Calculated properties

* Ag2CaGe2 in I4/mmm, #139, [110] axis strained uniaxially by -2%: hybrid DFT (HSE06) calculated band gap 0.00 eV
* InAlO3 in R3m, -1.2% biaxial strain in the (11-20) plane: DFT-LDA calculated band gap 2.23 eV
* Sn8Mg in I4/mmm, #139: PBEsol+D3(BJ) calculated band gap 0.00 eV
* scheelite NbLuO4, +1% (001) biaxial strain, out-of-plane dimension fixed: HSE12s calculated band gap 5.58 eV
* NbTaZn4N6 in Cm, #8: r2SCAN50 calculated band gap 6.39 eV
* Pb2SeTe in P4/nmm, #129, under biaxial strain of +1.6% in the (001) plane: r2SCAN+rVV10 calculated band gap 0.72 eV; vs observed: unstrained PbSe0.5Te0.5 (alloy, Fm-3m): band gap = 0.3 eV (300 K, optical gap)
* Pd2PtSc in P4/mmm, #123, P = 10 GPa: HSE12 calculated band gap 0.00 eV
* PtAlSi in F-43m: PBEsol+SOC calculated band gap 0.00 eV
* BiPb2Ba4AsSb2 in Pm, #6: DFT (r2SCAN) calculated band gap 0.32 eV
* Sn2Si3Ge3 in Cm, #8: DFT (PBEsol) calculated band gap 0.00 eV
* AuBiOSe in P4/nmm, on the lattice of AgBiOSe: HSE06+D3(BJ) calculated band gap 0.54 eV
* Sc2SeSCl2 in Pmm2, #25: rVV10 calculated band gap 1.44 eV
* Ga2Pd2Sc in P-3m1, #164: hybrid DFT (HSE06) calculated band gap 0.00 eV
* Ta6TiVCo4 in Amm2: DFT (PBEsol) calculated band gap 0.00 eV
* HgAlTlSnBr4 in Cm: HSEsol calculated band gap 0.84 eV
* PdMn3 in Pm-3m, #221: rMS-RPBEl calculated band gap 0.00 eV
* TiAgZnCd in P4mm, on the lattice of TiAgZnIn: LAK calculated band gap 0.00 eV
* Al2ZnSe4 in P-42m, #111, uniaxially strained by +1.5% along [110], zero transverse strain: DFT-LDA calculated band gap 1.95 eV; vs observed: unstrained Al2ZnSe4 (phase not stated): band gap = 3.68 eV (single crystal, 10 K, direct, A exciton series limit, E||c, excitonic reflection spectra)
* In2SiS in I-42d, #122: GW (G0W0 from PBE) calculated band gap 1.07 eV
* PdKO6Br in P312, #149: optB88-vdW calculated band gap 1.21 eV
* Al2PdPtZr2 in P-6m2, #187: hybrid DFT (HSE06) calculated band gap 0.00 eV
* Pt2GeO6 in C2/m, #12: DFT (r2SCAN) calculated band gap 1.83 eV
* Pt3YP in P4mm, #99, -3% (001) biaxial strain, out-of-plane dimension fixed: DFT (PBEsol) calculated band gap 0.00 eV
* SrCsF3 in R-3c, #167: DFT (r2SCAN) calculated band gap 7.27 eV
* SnGe6C in Cm, #8: r2SCAN+SOC calculated band gap 0.00 eV
* Sn3GeSi6 in R3m, #160: LAK calculated band gap 0.33 eV
* SrSiO3 in P212121, #19, cell parameters taken from BaSiO3: DFT (PBEsol) calculated band gap 4.41 eV
* AuRhSc2 in P4/mmm, #123: DFT (PBEsol) calculated band gap 0.00 eV
* Al2InP3 in Pmn21, #31, cell parameters taken from InAl2As3: MGGAC calculated band gap 2.17 eV
* GeS2 in Pnnm, #58: DFT (r2SCAN) calculated band gap 0.31 eV; vs observed: GeS2 (phase not stated): band gap = 3.4 eV
* PbZnBr2I2 in C2/m: DD-PBE0 calculated band gap 3.37 eV
* Ac2CdO4 in I4/mmm, #139: DD-RSH-CAM calculated band gap 3.10 eV